Relaxed structures from a DFT study of Br on O's site in LiNbO3 (R3c)

They can include metastable forms and reference structures, such as a clean host or a free molecule. Learned potentials proposed many of the starting structures, and made any amorphous part.

A periodic cell (BrLi16Nb16O47, charge +1), relaxed in r2SCAN with forces of up to 0.16 eV/Å left:
80
Lattice="-5.1376 -8.8986 0 -10.2753 0 0 -5.1376 -2.9662 -9.2559" pbc="T T T"
Li -12.799 -7.425 -9.21
Li -7.77 -7.427 -9.24
Li -10.268 -2.965 -9.23
Nb -17.971 -10.388 -8.551
Nb -15.452 -6.084 -8.63
Nb -10.263 -5.916 -8.562
Nb -12.802 -10.409 -8.544
O -14.54 -4.513 -7.804
O -6.646 -2.93 -7.776
O -9.351 -10.631 -7.672
O -12.16 -8.825 -7.701
O -14.437 -7.325 -7.66
O -9.249 -7.298 -7.696
O -11.925 -6.161 -7.664
O -6.793 -6.095 -7.66
O -9.59 -4.399 -7.668
O -11.818 -2.861 -7.694
O -14.478 -10.577 -7.643
O -17.299 -8.852 -7.647
Li -10.195 -8.885 -7.141
Li -12.658 -4.53 -6.962
Li -15.397 -8.918 -6.895
Li -7.737 -4.456 -6.941
Nb -4.956 -3.364 -6.468
Nb -10.3 -2.949 -6.253
Nb -12.823 -7.414 -6.198
Nb -7.735 -7.422 -6.229
Br -11.305 -10.348 -5.426
O -13.545 -5.858 -5.378
O -8.402 -5.879 -5.352
O -6.097 -4.421 -5.406
O -11.304 -4.324 -5.378
O -8.637 -3.223 -5.363
O -13.73 -3.141 -5.371
O -16.082 -10.323 -5.332
O -13.869 -8.751 -5.328
O -8.74 -8.753 -5.327
O -16.326 -7.588 -5.339
O -11.191 -7.506 -5.244
Li -15.398 -5.96 -4.577
Li -10.277 -5.844 -4.645
Li -2.612 -1.486 -4.628
Li -8.22 -1.601 -4.469
Nb -15.464 -8.826 -3.904
Nb -12.818 -4.451 -3.908
Nb -7.716 -4.468 -3.915
Nb -10.211 -8.746 -3.765
O -12.169 -2.891 -3.05
O -6.841 -9.047 -3.021
O -14.719 -7.32 -3.039
O -9.449 -7.227 -2.987
O -11.834 -5.804 -3.031
O -6.7 -5.804 -3.04
O -9.386 -4.589 -3.03
O -4.241 -4.615 -3.05
O -7.076 -2.9 -3.045
O -9.315 -1.301 -3.002
O -4.151 -1.325 -3.03
O -11.865 -8.99 -2.905
Li -10.278 -2.919 -2.353
Li -5.143 -2.942 -2.351
Li -12.854 -7.393 -2.276
Li -7.624 -7.382 -2.236
Nb -10.235 -5.929 -1.588
Nb -5.123 -5.893 -1.611
Nb -7.713 -1.494 -1.583
Nb -2.565 -1.478 -1.593
O -6.136 -7.269 -0.754
O -8.698 -2.887 -0.763
O -13.524 -8.834 -0.728
O -8.396 -8.829 -0.725
O -11.237 -7.271 -0.718
O -13.736 -6.113 -0.704
O -8.601 -6.086 -0.673
O -11.019 -4.375 -0.748
O -5.82 -4.376 -0.735
O -3.563 -2.85 -0.736
O -11.164 -1.665 -0.739
O -6.036 -1.67 -0.702
Li -15.425 -8.884 -0.141

A periodic cell (BrLi16Nb16O47, charge -1), relaxed in r2SCAN with forces of up to 0.65 eV/Å left:
80
Lattice="-5.1376 -8.8986 0 -10.2753 0 0 -5.1376 -2.9662 -9.2559" pbc="T T T"
Li -12.858 -7.408 -9.209
Li -7.692 -7.394 -9.194
Nb -17.951 -10.408 -8.561
Nb -12.828 -10.391 -8.572
Nb -15.378 -5.863 -8.53
Nb -10.264 -5.922 -8.547
O -14.161 -4.455 -7.891
O -9.373 -10.682 -7.771
O -6.69 -2.927 -7.799
O -12.156 -8.82 -7.697
O -9.287 -7.322 -7.69
O -9.572 -4.405 -7.66
O -11.777 -2.859 -7.694
O -14.488 -10.562 -7.648
O -17.313 -8.9 -7.607
O -14.443 -7.252 -7.606
O -11.9 -6.151 -7.63
O -6.881 -6.165 -7.619
Li -10.172 -8.955 -7.14
Li -15.399 -8.87 -6.923
Li -12.597 -4.488 -6.888
Li -7.732 -4.483 -6.928
Nb -5.02 -3.518 -6.64
Nb -7.698 -7.352 -6.27
Nb -12.835 -7.433 -6.202
Nb -10.277 -2.938 -6.239
Br -11.232 -10.425 -5.439
O -6.125 -4.516 -5.389
O -11.255 -4.322 -5.359
O -13.726 -3.272 -5.399
O -8.607 -3.201 -5.37
O -16.1 -10.335 -5.316
O -13.871 -8.782 -5.334
O -8.747 -8.758 -5.337
O -16.323 -7.603 -5.325
O -13.528 -5.915 -5.31
O -8.472 -5.887 -5.3
O -11.196 -7.515 -5.24
Li -2.68 -1.51 -4.704
Li -15.392 -5.969 -4.564
Li -10.306 -5.853 -4.586
Li -8.154 -1.574 -4.462
Nb -12.867 -4.382 -3.953
Nb -15.462 -8.832 -3.9
Nb -7.688 -4.489 -3.939
Nb -10.152 -8.73 -3.819
O -11.844 -9.024 -2.963
O -6.825 -9.015 -2.992
O -14.713 -7.328 -3.022
O -9.479 -7.225 -2.967
O -6.703 -5.814 -3.016
O -11.835 -5.746 -3.012
O -9.369 -4.576 -3.022
O -4.263 -4.605 -3.031
O -12.159 -2.856 -3.045
O -7.063 -2.91 -3.046
O -9.311 -1.315 -3.021
O -4.121 -1.325 -3.02
Li -5.146 -2.919 -2.361
Li -12.793 -7.397 -2.309
Li -10.25 -2.923 -2.294
Li -7.664 -7.354 -2.219
Nb -5.105 -5.872 -1.598
Nb -10.29 -5.827 -1.581
Nb -7.676 -1.483 -1.611
Nb -2.563 -1.477 -1.593
O -13.488 -8.791 -0.815
O -6.137 -7.253 -0.757
O -8.673 -2.86 -0.795
O -8.424 -8.82 -0.75
O -11.254 -7.243 -0.721
O -13.739 -6.072 -0.681
O -8.62 -6.075 -0.673
O -5.834 -4.365 -0.726
O -10.973 -4.313 -0.683
O -3.532 -2.849 -0.718
O -6.003 -1.666 -0.711
O -11.153 -1.601 -0.701
Li -15.366 -8.799 -0.217
Li -10.273 -8.867 -0.005

A periodic cell (BrLi16Nb16O47, atomic moments summing to 0.9 μB), relaxed in r2SCAN with forces of up to 0.16 eV/Å left:
80
Lattice="-5.1376 -8.8986 0 -10.2753 0 0 -5.1376 -2.9662 -9.2559" pbc="T T T"
Li -12.813 -7.411 -9.213
Li -7.757 -7.429 -9.231
Nb -15.425 -6.089 -8.658
Nb -17.945 -10.419 -8.619
Nb -10.269 -5.915 -8.56
Nb -12.812 -10.4 -8.545
O -6.665 -2.922 -7.785
O -9.365 -10.643 -7.672
O -12.143 -8.834 -7.693
O -14.419 -7.348 -7.676
O -9.271 -7.307 -7.705
O -11.932 -6.157 -7.661
O -14.572 -4.553 -7.716
O -9.583 -4.405 -7.669
O -11.823 -2.888 -7.702
O -14.488 -10.573 -7.645
O -17.338 -8.883 -7.61
O -6.807 -6.117 -7.649
Li -10.176 -8.922 -7.129
Li -12.692 -4.539 -6.954
Li -15.412 -8.915 -6.913
Li -7.71 -4.462 -6.948
Nb -4.932 -3.286 -6.482
Nb -7.71 -7.413 -6.285
Nb -10.321 -2.954 -6.263
Nb -12.834 -7.417 -6.2
Br -11.371 -10.348 -5.393
O -13.546 -5.867 -5.365
O -6.119 -4.37 -5.395
O -11.309 -4.333 -5.377
O -8.665 -3.231 -5.374
O -13.713 -3.135 -5.356
O -16.085 -10.33 -5.329
O -13.883 -8.751 -5.328
O -8.773 -8.739 -5.325
O -16.326 -7.59 -5.338
O -8.419 -5.891 -5.346
O -11.207 -7.493 -5.238
Li -7.758 -10.36 -4.636
Li -5.131 -5.93 -4.61
Li -10.271 -5.847 -4.643
Li -8.29 -1.63 -4.477
Nb -7.686 -4.503 -3.987
Nb -15.47 -8.808 -3.904
Nb -12.821 -4.448 -3.905
Nb -10.181 -8.753 -3.797
O -6.85 -9.043 -3.023
O -14.712 -7.317 -3.034
O -9.452 -7.26 -2.962
O -11.84 -5.807 -3.038
O -6.685 -5.815 -3.044
O -9.386 -4.597 -3.022
O -4.242 -4.606 -3.046
O -12.156 -2.896 -3.039
O -7.119 -2.905 -3.014
O -9.333 -1.29 -3.004
O -4.147 -1.344 -3.035
O -11.857 -8.977 -2.89
Li -10.259 -2.921 -2.351
Li -5.164 -2.946 -2.363
Li -12.834 -7.391 -2.281
Li -7.631 -7.38 -2.234
Nb -10.204 -5.879 -1.63
Nb -5.135 -5.891 -1.611
Nb -7.677 -1.493 -1.636
Nb -2.57 -1.485 -1.591
O -6.134 -7.275 -0.755
O -13.537 -8.835 -0.727
O -8.403 -8.834 -0.727
O -11.25 -7.232 -0.686
O -13.75 -6.101 -0.702
O -8.581 -6.085 -0.682
O -11.05 -4.387 -0.731
O -5.835 -4.374 -0.736
O -3.563 -2.855 -0.732
O -8.718 -2.843 -0.735
O -11.177 -1.655 -0.729
O -6.024 -1.672 -0.704
Li -15.419 -8.885 -0.141
Li -10.272 -8.877 -0.004

A periodic cell (BrLi16Nb16O47, charge +3), relaxed in r2SCAN with forces of up to 0.22 eV/Å left:
80
Lattice="-5.1376 -8.8986 0 -10.2753 0 0 -5.1376 -2.9662 -9.2559" pbc="T T T"
Li -7.748 -7.405 -9.253
Nb -12.894 -10.642 -8.68
Nb -17.966 -10.364 -8.569
Nb -15.414 -6.094 -8.626
Nb -10.255 -5.923 -8.601
O -14.475 -4.548 -7.766
O -6.644 -3.013 -7.834
O -9.364 -10.63 -7.66
O -14.355 -7.356 -7.684
O -9.183 -7.256 -7.739
O -11.91 -6.329 -7.671
O -9.649 -4.398 -7.698
O -11.83 -2.861 -7.721
O -14.452 -10.563 -7.609
O -17.292 -8.866 -7.625
O -6.739 -6.1 -7.637
Li -9.989 -8.857 -7.18
O -11.883 -9.256 -7.117
Li -12.614 -4.563 -7.064
Li -15.373 -8.922 -6.898
Li -7.757 -4.472 -6.929
Nb -4.913 -3.342 -6.518
Nb -10.363 -2.947 -6.264
Nb -7.719 -7.399 -6.242
Nb -12.879 -7.333 -6.133
Br -11.597 -10.276 -5.626
O -8.822 -8.74 -5.414
O -11.363 -4.337 -5.407
O -6.102 -4.309 -5.411
O -8.7 -3.276 -5.394
O -16.074 -10.321 -5.309
O -13.899 -8.715 -5.305
O -16.336 -7.567 -5.325
O -8.382 -5.871 -5.338
O -13.599 -5.825 -5.32
O -13.774 -3.097 -5.339
O -11.227 -7.47 -5.186
Li -7.798 -10.34 -4.691
Li -10.279 -5.798 -4.659
Li -5.181 -5.89 -4.556
Li -8.44 -1.664 -4.488
Nb -15.497 -8.782 -3.888
Nb -12.825 -4.45 -3.898
Nb -7.715 -4.441 -3.943
Nb -10.208 -8.687 -3.804
O -7.06 -2.765 -3.23
O -6.681 -5.755 -3.052
O -12.13 -2.867 -3.063
O -4.175 -1.32 -3.122
O -6.878 -9.003 -2.997
O -14.737 -7.299 -3.005
O -11.817 -5.756 -3.003
O -9.345 -4.592 -2.99
O -4.231 -4.59 -3.022
O -9.367 -1.267 -2.981
O -11.856 -8.972 -2.935
O -9.429 -7.246 -2.934
Li -5.173 -2.905 -2.418
Li -12.837 -7.363 -2.296
Li -7.592 -7.325 -2.308
Li -10.24 -2.929 -2.334
Nb -2.537 -1.563 -1.69
Nb -10.193 -5.924 -1.551
Nb -5.12 -5.87 -1.601
Nb -7.722 -1.443 -1.643
O -8.717 -2.848 -0.808
O -3.586 -2.845 -0.78
O -8.464 -8.882 -0.724
O -13.517 -8.808 -0.747
O -11.233 -7.257 -0.712
O -6.172 -7.218 -0.699
O -13.746 -6.09 -0.677
O -10.999 -4.379 -0.727
O -5.858 -4.367 -0.749
O -11.204 -1.677 -0.724
O -6.075 -1.7 -0.724
O -8.574 -6.058 -0.566
Li -15.421 -8.874 -0.226
Li -7.694 -4.334 -0.077
Li -5.232 -0.053 -0.02

A periodic cell (BrLi16Nb16O47, charge +2, atomic moments summing to 0.8 μB), relaxed in r2SCAN with forces of up to 0.19 eV/Å left:
80
Lattice="-5.1376 -8.8986 0 -10.2753 0 0 -5.1376 -2.9662 -9.2559" pbc="T T T"
Nb -12.842 -10.512 -8.587
Nb -17.97 -10.375 -8.563
Nb -15.437 -6.087 -8.634
Nb -10.26 -5.917 -8.585
O -14.509 -4.53 -7.787
O -6.653 -2.972 -7.81
O -9.369 -10.629 -7.672
O -14.394 -7.339 -7.682
O -9.217 -7.274 -7.722
O -11.926 -6.234 -7.674
O -6.768 -6.098 -7.651
O -9.621 -4.401 -7.678
O -11.836 -2.865 -7.706
O -14.477 -10.585 -7.638
O -17.298 -8.861 -7.637
O -12.042 -8.981 -7.509
Li -10.103 -8.877 -7.193
Li -12.645 -4.553 -7.02
Li -15.381 -8.919 -6.905
Li -7.75 -4.46 -6.933
Nb -4.932 -3.347 -6.499
Nb -10.34 -2.951 -6.255
Nb -12.85 -7.377 -6.169
Nb -7.731 -7.412 -6.238
Br -11.441 -10.319 -5.501
O -8.785 -8.746 -5.372
O -13.569 -5.842 -5.354
O -6.105 -4.36 -5.419
O -11.338 -4.331 -5.388
O -8.674 -3.244 -5.377
O -13.759 -3.113 -5.353
O -16.087 -10.321 -5.33
O -13.895 -8.736 -5.329
O -16.337 -7.571 -5.333
O -8.397 -5.873 -5.348
O -11.209 -7.487 -5.213
Li -7.779 -10.36 -4.651
Li -10.281 -5.816 -4.651
Li -5.148 -5.921 -4.571
Li -8.331 -1.623 -4.492
Nb -15.48 -8.802 -3.904
Nb -7.718 -4.457 -3.932
Nb -12.823 -4.446 -3.898
Nb -10.211 -8.707 -3.786
O -6.697 -5.783 -3.051
O -7.061 -2.839 -3.129
O -4.173 -1.318 -3.081
O -6.863 -9.035 -3.025
O -14.728 -7.313 -3.026
O -9.433 -7.234 -2.951
O -11.824 -5.778 -3.014
O -9.366 -4.59 -3.011
O -4.244 -4.609 -3.042
O -12.164 -2.881 -3.049
O -9.341 -1.283 -3.001
O -11.863 -8.975 -2.919
Li -5.153 -2.928 -2.383
Li -12.845 -7.372 -2.293
Li -7.602 -7.37 -2.271
Li -10.268 -2.918 -2.35
Nb -10.212 -5.923 -1.567
Nb -5.128 -5.885 -1.609
Nb -7.719 -1.465 -1.616
Nb -2.562 -1.499 -1.632
O -6.157 -7.258 -0.752
O -8.712 -2.863 -0.795
O -3.585 -2.842 -0.765
O -13.525 -8.82 -0.738
O -8.42 -8.837 -0.735
O -11.239 -7.26 -0.713
O -13.749 -6.102 -0.69
O -11.013 -4.375 -0.74
O -5.847 -4.378 -0.737
O -11.19 -1.667 -0.73
O -6.059 -1.677 -0.711
O -8.589 -6.056 -0.601
Li -15.427 -8.873 -0.193
Li -7.683 -4.375 -0.019
Li -2.628 -4.445 -0.004
Li -5.17 -0.023 -0.004

A periodic cell (BrLi16Nb16O47, charge +5), relaxed in r2SCAN with forces of up to 0.18 eV/Å left:
80
Lattice="-5.1376 -8.8986 0 -10.2753 0 0 -5.1376 -2.9662 -9.2559" pbc="T T T"
Li -10.247 -3.008 -9.253
Nb -15.472 -6.088 -8.673
Nb -17.908 -10.349 -8.602
Nb -12.886 -10.322 -8.588
Nb -10.272 -5.893 -8.515
O -14.462 -4.504 -7.796
O -14.542 -10.572 -7.676
O -17.29 -8.801 -7.653
O -14.408 -7.322 -7.688
O -9.198 -7.222 -7.668
O -6.763 -2.91 -7.652
O -9.407 -10.475 -7.602
O -12.142 -8.93 -7.585
O -11.926 -6.198 -7.638
O -6.706 -5.992 -7.572
O -9.661 -4.356 -7.627
O -11.929 -2.827 -7.639
Li -10.244 -8.735 -7.079
Li -12.638 -4.553 -6.969
Li -7.836 -4.443 -6.955
Li -15.411 -8.914 -6.927
Nb -5.039 -3.158 -6.924
Nb -7.676 -7.446 -6.26
Nb -12.937 -7.421 -6.248
Nb -10.305 -2.878 -6.241
O -16.154 -10.264 -5.37
O -8.766 -8.734 -5.356
O -11.165 -7.646 -5.376
O -8.372 -5.817 -5.374
O -11.386 -4.259 -5.386
O -13.868 -8.793 -5.348
O -16.31 -7.532 -5.329
O -13.521 -5.872 -5.343
O -6.018 -4.071 -5.285
O -8.665 -3.141 -5.329
O -3.722 -2.998 -5.256
Li -10.339 -5.843 -5.036
Li -7.706 -10.304 -4.614
Li -5.115 -5.9 -4.557
Li -7.989 -1.487 -4.496
Br -5.265 -2.657 -4.218
Nb -15.459 -8.86 -3.946
Nb -10.252 -8.563 -3.89
Nb -12.75 -4.521 -3.871
Nb -7.877 -4.536 -3.941
O -7.082 -2.837 -3.155
O -11.882 -9.075 -3.089
O -4.187 -1.266 -3.128
O -6.836 -9.094 -3.019
O -14.789 -7.391 -2.963
O -9.442 -7.211 -2.961
O -11.801 -5.894 -3.015
O -6.724 -5.72 -3.04
O -4.161 -4.739 -2.983
O -9.452 -4.552 -2.966
O -12.218 -2.915 -3.035
O -9.304 -1.279 -2.996
Li -10.295 -2.855 -2.394
Li -12.908 -7.448 -2.345
Li -7.594 -7.413 -2.292
Li -5.068 -3.121 -1.915
Nb -10.272 -5.915 -1.567
Nb -5.147 -5.915 -1.584
Nb -7.692 -1.477 -1.6
Nb -2.564 -1.474 -1.583
Li -15.396 -8.874 -0.972
O -8.7 -2.856 -0.788
O -13.481 -8.81 -0.739
O -8.413 -8.842 -0.735
O -11.229 -7.289 -0.674
O -6.192 -7.294 -0.745
O -13.763 -6.135 -0.674
O -11.073 -4.396 -0.701
O -5.812 -4.388 -0.687
O -3.583 -2.834 -0.728
O -11.165 -1.662 -0.717
O -6.019 -1.694 -0.73
O -8.62 -6.046 -0.643
Li -2.707 -4.46 -0.037
Li -7.659 -4.378 -0.01

A periodic cell (BrLi16Nb16O47, charge +4, atomic moments summing to 0.8 μB), relaxed in r2SCAN with forces of up to 0.31 eV/Å left:
80
Lattice="-5.1376 -8.8986 0 -10.2753 0 0 -5.1376 -2.9662 -9.2559" pbc="T T T"
Li -7.771 -7.41 -9.228
Li -10.387 -3.042 -9.207
Nb -13.02 -10.524 -8.823
Nb -17.92 -10.349 -8.571
Nb -15.412 -6.108 -8.598
Nb -10.239 -5.923 -8.563
O -6.662 -2.996 -7.841
O -14.364 -7.376 -7.663
O -9.168 -7.253 -7.711
O -14.446 -4.574 -7.711
O -11.823 -2.84 -7.686
O -14.451 -10.569 -7.602
O -9.353 -10.622 -7.649
O -17.282 -8.846 -7.624
O -11.902 -6.333 -7.65
O -6.726 -6.09 -7.594
O -9.644 -4.399 -7.639
O -11.936 -9.183 -7.298
Li -9.992 -8.84 -7.159
Li -12.543 -4.573 -7.059
Li -15.384 -8.923 -6.86
Li -7.732 -4.484 -6.937
Nb -4.778 -3.295 -6.508
Nb -7.707 -7.404 -6.216
Nb -10.343 -2.93 -6.202
Nb -12.889 -7.346 -6.133
Br -11.753 -10.386 -5.966
O -8.826 -8.763 -5.398
O -11.324 -4.354 -5.378
O -6.092 -4.127 -5.386
O -16.124 -10.301 -5.308
O -13.882 -8.747 -5.293
O -16.33 -7.569 -5.305
O -8.354 -5.852 -5.338
O -13.579 -5.838 -5.296
O -8.703 -3.184 -5.288
O -13.671 -3.098 -5.305
O -11.225 -7.597 -5.224
Li -7.765 -10.312 -4.676
Li -10.26 -5.858 -4.712
Li -5.166 -5.904 -4.531
Li -8.206 -1.547 -4.293
Nb -15.482 -8.817 -3.876
Nb -12.809 -4.459 -3.889
Nb -7.697 -4.422 -3.923
Nb -10.201 -8.757 -3.81
O -6.648 -5.747 -3.076
O -7.076 -2.821 -3.091
O -4.156 -1.37 -3.117
O -11.907 -9.101 -3.04
O -6.875 -9.034 -2.983
O -14.739 -7.316 -3.003
O -11.808 -5.814 -3.009
O -9.346 -4.639 -2.984
O -4.201 -4.598 -3.016
O -12.089 -2.911 -2.993
O -9.465 -7.319 -2.918
O -9.374 -1.279 -2.94
Li -7.577 -7.32 -2.423
Li -5.17 -2.936 -2.382
Li -12.858 -7.437 -2.33
Li -10.181 -2.949 -2.344
Nb -2.513 -1.589 -1.68
Nb -10.272 -5.905 -1.609
Nb -5.113 -5.879 -1.593
Nb -7.711 -1.461 -1.579
O -8.743 -2.851 -0.769
O -3.583 -2.835 -0.75
O -8.504 -8.889 -0.72
O -13.501 -8.794 -0.737
O -11.232 -7.279 -0.712
O -6.195 -7.238 -0.741
O -13.746 -6.093 -0.666
O -11.013 -4.385 -0.707
O -5.834 -4.373 -0.732
O -6.072 -1.683 -0.662
O -8.596 -6.033 -0.609
O -11.218 -1.637 -0.632
Li -15.404 -8.826 -0.269
Li -7.675 -4.331 -0.083

A periodic cell (BrLi16Nb16O47, charge +7), relaxed in r2SCAN with forces of up to 0.15 eV/Å left:
80
Lattice="-5.1376 -8.8986 0 -10.2753 0 0 -5.1376 -2.9662 -9.2559" pbc="T T T"
Li -7.698 -7.4 -9.202
Nb -17.519 -10.292 -8.838
Nb -15.449 -5.954 -8.564
Nb -10.19 -5.977 -8.548
O -14.804 -4.207 -7.751
O -11.941 -6.182 -7.676
O -6.814 -6.09 -7.658
O -12.17 -9.059 -7.556
O -17.264 -8.865 -7.645
O -9.242 -7.327 -7.639
O -14.407 -7.225 -7.627
O -9.607 -4.402 -7.649
O -11.746 -2.796 -7.635
O -14.215 -10.497 -7.532
O -6.785 -2.688 -7.509
Li -12.839 -4.396 -7.404
Li -7.782 -4.514 -6.977
Li -15.397 -8.813 -6.873
Li -10.278 -8.717 -6.773
Br -12.78 -10.369 -6.487
Nb -7.671 -7.418 -6.247
Nb -12.846 -7.21 -6.233
Nb -10.391 -3.087 -6.193
Nb -5.025 -3.209 -6.149
O -10.773 -10.351 -5.544
O -13.778 -8.786 -5.398
O -13.61 -3.128 -5.366
O -8.537 -3.125 -5.398
O -16.008 -10.39 -5.313
O -8.688 -8.737 -5.328
O -16.291 -7.652 -5.331
O -11.219 -7.632 -5.343
O -8.298 -5.879 -5.286
O -13.596 -5.817 -5.277
O -11.223 -4.462 -5.272
O -6.023 -4.422 -5.231
Li -10.183 -6.046 -4.772
Li -17.948 -10.325 -4.712
Li -15.421 -6.078 -4.574
Li -7.798 -1.516 -4.119
Nb -15.421 -8.923 -3.909
Nb -10.243 -8.905 -3.906
Nb -7.625 -4.459 -3.885
Nb -12.821 -4.428 -3.929
Li -7.684 -7.421 -3.218
O -14.742 -7.332 -3.073
O -9.598 -7.323 -3.086
O -4.127 -1.392 -3.061
O -11.918 -9.135 -3.029
O -6.803 -9.105 -3.035
O -11.879 -5.826 -2.964
O -6.686 -5.793 -2.958
O -4.192 -4.582 -2.963
O -9.384 -4.542 -3.048
O -12.086 -2.921 -3.042
O -7.027 -2.903 -3.003
O -9.241 -1.284 -2.929
Li -12.869 -7.489 -2.702
Li -5.165 -2.912 -2.299
Li -10.194 -2.843 -2.3
Nb -10.267 -5.755 -1.829
Nb -4.976 -5.856 -1.655
Nb -2.541 -1.62 -1.703
Nb -7.658 -1.456 -1.519
O -8.429 -8.887 -0.757
O -8.496 -5.953 -0.813
O -5.923 -7.405 -0.697
O -10.893 -7.326 -0.667
O -13.646 -6.161 -0.661
O -10.933 -4.407 -0.687
O -3.559 -2.881 -0.719
O -8.71 -2.772 -0.662
O -11.201 -1.687 -0.73
O -5.993 -1.736 -0.682
O -13.402 -8.81 -0.554
O -5.794 -4.503 -0.644
Li -10.137 -0.155 -0.286
Li -7.681 -4.289 -0.053
Nb -7.644 -7.381 -0.012
Li -5.035 -0.223 0

A periodic cell (BrLi16Nb16O47, charge +6, atomic moments summing to 0.8 μB), relaxed in r2SCAN with forces of up to 0.13 eV/Å left:
80
Lattice="-5.1376 -8.8986 0 -10.2753 0 0 -5.1376 -2.9662 -9.2559" pbc="T T T"
Li -7.736 -7.431 -9.198
Li -10.358 -2.984 -9.224
Nb -12.936 -10.354 -9.117
Nb -15.443 -6.117 -8.574
Nb -18.052 -10.297 -8.512
Nb -10.148 -5.944 -8.54
O -14.462 -10.582 -7.688
O -14.548 -4.522 -7.659
O -11.821 -2.813 -7.659
O -17.273 -8.833 -7.62
O -14.389 -7.354 -7.603
O -9.184 -7.302 -7.641
O -11.883 -6.304 -7.625
O -6.757 -6.09 -7.586
O -9.597 -4.432 -7.575
O -9.392 -10.514 -7.471
O -12.13 -9.122 -7.486
O -6.79 -2.766 -7.506
Li -12.632 -4.557 -7.32
Li -10.193 -8.776 -6.967
Li -15.414 -8.934 -6.933
Li -7.736 -4.528 -6.899
Nb -4.859 -3.261 -6.454
Br -12.656 -10.488 -6.321
Nb -10.433 -2.976 -6.27
Nb -7.681 -7.414 -6.184
Nb -12.818 -7.322 -6.21
O -8.557 -3.025 -5.361
O -16.078 -10.343 -5.315
O -13.74 -8.897 -5.317
O -8.741 -8.745 -5.29
O -11.178 -7.789 -5.308
O -16.286 -7.615 -5.29
O -13.541 -5.907 -5.266
O -8.295 -5.829 -5.312
O -11.26 -4.389 -5.341
O -6.073 -4.129 -5.309
O -13.666 -3.132 -5.292
Li -10.179 -5.882 -4.691
Li -7.743 -10.326 -4.634
Li -5.17 -5.94 -4.591
Li -7.847 -1.371 -4.016
Nb -15.415 -8.899 -3.899
Nb -12.817 -4.426 -3.93
Nb -7.681 -4.39 -3.876
Nb -10.189 -8.759 -3.773
O -9.366 -4.585 -3.054
O -4.14 -1.381 -3.098
O -11.877 -9.1 -2.97
O -6.797 -9.116 -2.987
O -14.745 -7.366 -3.003
O -11.835 -5.851 -3.029
O -6.648 -5.73 -3.032
O -4.194 -4.615 -2.999
O -12.102 -2.939 -2.981
O -7.04 -2.826 -2.985
Li -7.562 -7.37 -2.896
O -9.472 -7.279 -2.935
O -9.296 -1.278 -2.871
Li -5.143 -2.918 -2.389
Li -12.882 -7.481 -2.315
Li -10.183 -2.939 -2.339
Nb -10.411 -5.901 -1.668
Nb -2.524 -1.591 -1.651
Nb -5.071 -5.833 -1.647
Nb -7.664 -1.489 -1.47
O -8.501 -8.887 -0.754
O -6.112 -7.323 -0.755
Li -15.357 -8.938 -0.698
O -13.728 -6.118 -0.661
O -8.592 -5.946 -0.714
O -11.009 -4.357 -0.713
O -5.813 -4.428 -0.671
O -3.575 -2.887 -0.728
O -8.712 -2.836 -0.655
O -13.459 -8.799 -0.644
O -11.213 -7.23 -0.648
O -11.237 -1.651 -0.614
O -6.03 -1.68 -0.568
Li -7.654 -4.322 -0.031

A periodic cell (BrLi16Nb16O47, charge +5), relaxed in r2SCAN with forces of up to 0.23 eV/Å left:
80
Lattice="-5.1376 -8.8986 0 -10.2753 0 0 -5.1376 -2.9662 -9.2559" pbc="T T T"
Li -10.272 -2.944 -8.839
Nb -15.455 -6.054 -8.703
Nb -17.909 -10.376 -8.556
Nb -10.269 -5.858 -8.554
Nb -12.881 -10.382 -8.533
Li -10.237 -8.833 -8.326
O -17.313 -8.814 -7.698
O -9.229 -7.216 -7.702
O -11.946 -6.159 -7.713
O -14.516 -10.59 -7.606
O -9.347 -10.595 -7.611
O -12.179 -8.867 -7.627
O -14.494 -7.338 -7.644
O -6.777 -5.956 -7.616
O -14.542 -4.555 -7.646
O -9.626 -4.356 -7.609
O -11.828 -2.819 -7.611
O -6.65 -2.782 -7.621
Li -15.472 -8.976 -6.906
Li -12.641 -4.513 -6.938
Li -7.752 -4.293 -6.914
Nb -4.954 -3.287 -6.491
Nb -13.031 -7.403 -6.309
Nb -7.619 -7.189 -6.348
Nb -10.296 -2.944 -6.127
Br -10.298 -9.033 -5.893
O -13.873 -8.78 -5.351
O -16.152 -10.308 -5.289
O -8.703 -8.732 -5.333
O -16.355 -7.595 -5.334
O -11.208 -7.644 -5.289
O -13.497 -5.877 -5.337
O -8.408 -5.839 -5.338
O -11.281 -4.339 -5.302
O -6.131 -4.257 -5.345
O -13.781 -3.104 -5.303
O -8.599 -3.09 -5.281
Li -10.236 -6.057 -4.554
Li -5.139 -5.914 -4.597
Li -2.701 -1.45 -4.527
Li -12.965 -10.302 -4.45
Nb -15.49 -8.874 -3.92
Nb -12.824 -4.44 -3.904
Nb -7.66 -4.372 -3.934
O -14.749 -7.35 -3.062
O -6.727 -5.795 -3.07
O -4.247 -4.64 -3.058
O -12.021 -9.088 -2.99
O -6.833 -9.063 -2.975
O -11.872 -5.784 -2.981
O -9.374 -4.618 -2.99
O -12.154 -2.885 -2.983
O -7.02 -2.882 -2.992
O -4.144 -1.395 -2.984
O -9.288 -1.334 -3.002
O -9.572 -7.302 -2.949
Li -10.264 -2.945 -2.549
Li -12.911 -7.362 -2.381
Li -7.657 -7.377 -2.36
Li -5.121 -3.029 -2.364
Nb -10.307 -8.912 -2.261
Nb -5.17 -5.92 -1.716
Nb -10.208 -5.832 -1.645
Nb -7.849 -1.485 -1.578
Nb -2.49 -1.548 -1.576
O -8.595 -8.864 -0.803
O -11.182 -7.434 -0.813
O -5.975 -1.455 -0.811
O -6.205 -7.226 -0.717
O -13.84 -6.187 -0.663
O -11.091 -4.39 -0.675
O -5.755 -4.405 -0.691
O -8.72 -2.937 -0.712
O -3.548 -2.828 -0.699
O -13.563 -8.882 -0.642
O -8.655 -6.064 -0.619
O -11.12 -1.595 -0.636
Li -5.176 -8.773 -0.163
Li -2.711 -4.515 -0.091
Li -7.613 -4.446 -0.033
